monoclinic NbYbSr2O6 (space group P2_1/c) by r2SCANh -> calculated Eg^dir 3.57 eV
rock-salt LiCl (space group Fm-3m) by rVV10 -> average volume per atom 16.7 A^3/atom [measured: volume = 17.00 Å³/atom (diffraction)]